DFT results

compound; symmetry; case; expt.; theory; remark; result
PbS; P21/m, no. 11; at 3 GPa; -; DFT (PBEsol); -; lowest zone-center optical phonon frequency (negative if imaginary) 36.19 1/cm
ScHOSe; P21/m, no. 11; -; -; r2SCAN meta-GGA; -; ⟨d_NN⟩ (Sc site, 3-fold coordination) 2.202 Å
Hf3GeO8; Pmmm; -; -; AM05; -; calculated min. direct gap 1.597 eV
BaCaNi2Ru2Ge4; C222; -; -; BEEF-vdW; -; electronic DOS in a window of about ±0.2 eV centered on the Fermi energy 0.441 states/eV per atom
BaCu2VS4; I222, no. 23; -; -; WC; -; calculated energy band gap 0.0 eV
CsNbS2; P-6m2; -; -; PET-MAD-S 1.6 (machine-learned potential); without LO-TO splitting; maximum zone-center phonon frequency (no LO-TO splitting) 382 1/cm
Cd4SnS5; I4/mmm; at 2 GPa; -; DFT (PBEsol); -; atomic volume 20 Å³/atom
CuAl; P6/mmm, no. 191; -; -; HSE06 hybrid DFT; without LO-TO splitting; maximum zone-center phonon frequency (no LO-TO splitting) 344 1/cm
MgH4O2Br2; C2/m, no. 12; on the lattice of MgH4O2I2; -; r2SCAN meta-GGA; -; "lowest zone-center optical phonon frequency (negative if imaginary) 13.49 1/cm; mean high-frequency relative permittivity 2.292; n_avg (long-wavelength limit, mean over directions) 1.514"
NiAuSn4; P4/mmm; -; -; DFT (PBEsol); without LO-TO splitting; maximum zone-center phonon frequency (no LO-TO splitting) 161 1/cm
ordered RhCd0.5Zn1.5; Cmmm, no. 65; -; -; r2SCAN meta-GGA; -; atomic volume 14 Å³/atom
ordered Ge0.125Si0.875; R3, no. 146; -; -; r2SCAN meta-GGA; "metallic, and in good metals electrons carry most of the heat; the lattice part leaves out scattering by electrons, so may be too high"; "lowest zone-center optical phonon frequency (negative if imaginary) 141.0 1/cm; directionally averaged lattice thermal conductivity κ_L at 300 K 21.81 W/(m·K); κ_ph(300 K) perpendicular to the c axis 21.22 W/(m·K); c-axis component of the lattice thermal conductivity tensor at 300 K 23.00 W/(m·K); directionally averaged lattice thermal conductivity at 300 K without isotope scattering 23.18 W/(m·K)"
SrMgInAl2; Imm2, no. 44; -; -; DFT-LDA; -; electronic DOS in a window of about ±0.2 eV centered on the Fermi energy 0.264 states/eV per atom
Ba2CoIr3Cu2; Pm, no. 6; -; -; r2SCAN+rVV10; doubtful: it includes the strain energy of another functional's geometry; ΔE_mix vs. R3m BaIr2Cu and R3m BaCo2Cu -59.13 meV per atom
V2Mo; P-3m1, no. 164; -; -; TM; -; "electronic DOS in a window of about ±0.2 eV centered on the Fermi energy 1.212 states/eV per atom; average electron speed at the Fermi level 3.243 10⁵ m/s"
AlB2-type YB2; -; -; -; SCAN; -; electronic DOS in a window of about ±0.4 eV centered on the Fermi energy 0.295 states/eV per atom
Al3PAsSb; C222, no. 21; -1% uniaxial strain along [010]; -; HSE06 hybrid DFT; -; calculated energy band gap 1.6 eV
Nb6CN5; P-6m2; -; -; PET-OMat-S (machine-learned potential); without LO-TO splitting; maximum zone-center phonon frequency (no LO-TO splitting) 667 1/cm
MgCdGe2As4; I-4, no. 82; -; -; DFT (PBEsol); without LO-TO splitting; maximum zone-center phonon frequency (no LO-TO splitting) 290 1/cm
Ta2Zr3; Fmmm, no. 69; -; -; DFT (PBEsol); -; lowest zone-center optical phonon frequency (negative if imaginary) 25.46 1/cm
RhAg4; I4/m, no. 87; -; -; HSE06 hybrid DFT; -; lowest zone-center optical phonon frequency (negative if imaginary) 103.8 1/cm
Ca2AlSn3Ge4; Cm, no. 8; -; -; DFT-LDA; doubtful: it includes the strain energy of another functional's geometry; formation energy per atom -0.3 eV/atom
Xe; P63/mmc; at 1.5 GPa; -; sX-LDA; without LO-TO splitting; maximum zone-center phonon frequency (no LO-TO splitting) 76 1/cm
Nb3Cr; Immm; -; -; MACE-MPA-0 (machine-learned potential); without LO-TO splitting; maximum zone-center phonon frequency (no LO-TO splitting) 214 1/cm
PdCuSn4; P4/mmm, no. 123; -; -; OFR2; -; electronic DOS in a window of about ±0.4 eV centered on the Fermi energy 0.407 states/eV per atom
W3VC4; Cmm2, no. 35; -; -; DFT (PBEsol); -; "lowest zone-center optical phonon frequency (negative if imaginary) 170.2 1/cm; electron-phonon interaction constant lambda 0.382; mean free path of electrons at 300 K 7.580 nm"
Ag3Sb; Pmmn, no. 59; -; volume 19.03 Å³/atom (diffraction); HSE06 hybrid DFT; -; atomic volume 20 Å³/atom
Zr2InZn; P4/mmm, no. 123; -; -; r2SCAN meta-GGA; -; formation energy per atom -0.4 eV/atom
CuAlSn2O6; R3, no. 146; -; -; HSE06 hybrid DFT; -; atomic volume 11 Å³/atom
BeZnTe2; R3m, no. 160; +3% biaxial strain in the (0001) plane; -; DFT (PBEsol); -; "total energy per atom referenced to zero strain 15.09 meV per atom; average in-plane stress (σ_xx + σ_yy)/2 (tensile > 0) 3.132 GPa"
ordered ZnS0.5Se0.5; P3m1, no. 156; +1.5% uniaxial strain along [0001]; -; AM05; -; atomic volume 22 Å³/atom
Mg2In3; R-3m, no. 166; -; -; AM05; -; incompressibility 43 GPa